First-principles data

Crystal; Symmetry; System; Theory; Remark; Result; lab value
Hf7Ta; I4/mmm; -; DFT (PBEsol); -; "density 14.22 g/cm^3; mean nearest-neighbour distance 2.984 Å; a-axis length 5.155 Å; unit-cell edge length c 12.57 Å; mean distance between the hafnium site and the 8 closest atoms 3.015 Å"; -
ZrMnGaC; P-6m2; -; PET-OMat-S (machine-learned potential); -; E_form -0.39 eV/atom; -
InLaGeN2O2; P3m1; -; DFT (PBEsol); doubtful: the cell is unstable against strain in DFT; "elastic stiffness coefficient c11 120.3 GPa; elastic stiffness coefficient c12 102.0 GPa; elastic stiffness coefficient c13 83.67 GPa; elastic stiffness coefficient c33 213.5 GPa; elastic stiffness coefficient c44 -13.48 GPa"; -
Cu3Ti; Fm-3m; -; TM; -; "DOS near EF (about ±0.2 eV) 0.720 states/eV per atom; avg. Fermi velocity vF 3.334 10⁵ m/s"; -
SiC; P3m1; +0.75% shear strain between [11-20] and [0001]; MVS; doubtful; electron band mass 0.35 m_e; unstrained SiC (phase not stated): electron mass = 0.6 m_e
C2N2O6S2; C2/c; -; HISS; -; calculated bandgap energy 6.08 eV; -
In2BN2Sb; P3m1; -; r2SCAN+rVV10; -; E_form 0.16 eV/atom; -
L21 AlCo2Mn; -; +0.75% biaxial strain in the (001) plane; PBEsol+DMFT; -; calculated bandgap energy 0.00 eV; -
CClN; Imm2; -; TASK; -; direction-averaged hole mass mh (harmonic mean) 1.633 m_e; -
C10H8Cl2F2N2Pt; P-1; at 1.5 GPa; rVV10; doubtful; direction-averaged hole mass mh (harmonic mean) 5.852 m_e; -
Co2Ru3Ni; Amm2; +1.5% biaxial strain in the (100) plane; PET-OMat-S (machine-learned potential); -; mean atomic volume 12.6 Å³/atom; -
Np3Se4; I-43d; +2.4% uniaxial strain along [001]; MACE-MPA-0 (machine-learned potential); -; mean atomic volume 23.8 Å³/atom; unstrained Np3Se4 (I-43d): volume = 24.56 Å³/atom (diffraction)
AlCo2Mo2; Immm; -; DFT (LDA); -; mean atomic volume 12.8 Å³/atom; -
Mg6Rh2Pt; P-3m1; +2% biaxial strain in the (0001) plane; DFT (PBEsol); -; "DOS near EF (about ±0.2 eV) 0.310 states/eV per atom; energy difference ΔE with respect to the unstrained lattice 7.870 meV per atom; average in-plane stress (tensile positive) 3.783 GPa"; -
nickeline (NiAs); P63/mmc; -1.5% biaxial strain in the (10-10) plane; revTPSS; -; mean atomic volume 13.7 Å³/atom; unstrained NiAs (P63/mmc): volume = 14.07 Å³/atom (diffraction)
C2H8Cl2N4Se2Zn; P-1; -; MACE-MPA-0+D3(BJ) (machine-learned potential); -; lowest zone-centre optic mode frequency (negative when imaginary) 32.23 cm^-1; -
Pt2SnZrSe8; P1; -; r2SCAN+rVV10; -; mean atomic volume 24.0 Å³/atom; -
MnAl6Si2; P-62m; -; hybrid DFT (HSE06); -; "elastic stiffness coefficient c33 139.2 GPa; elastic stiffness coefficient c44 72.63 GPa; Poisson's ratio from the Hill-averaged bulk and shear moduli 0.249; longitudinal sound speed in the polycrystalline material 7.622 km s⁻¹; vt (polycrystal) 4.404 km s⁻¹; ΘD (elastic) 588.3 K"; -
AuOsSc2; P4/mmm; -; DFT (PBEsol); -; mean atomic volume 17.5 Å³/atom; -
CsNaBr2; P4/nmm; -; PET-OMAD-S (machine-learned potential); without LO-TO splitting; highest optical phonon frequency at Γ 201 cm^-1; -
Mn2Pt3Zn; P-3m1; -; DFT (r2SCAN); not the ground state; mean atomic volume 14.7 Å³/atom; -
ZrLiCsF6; P312; -; revTPSS; -; direction-averaged hole mass mh (harmonic mean) 2.680 m_e; -
AlInCl6; C2; -; HSE06+D3; -; mean atomic volume 25.4 Å³/atom; -
C28H14I2N4; P-1; -; PET-MAD-S 1.6+D3(BJ) (machine-learned potential); doubtful: it relaxed to a cell whose proportions differ from the given one's by over 8%; bulk elastic modulus 11 GPa; -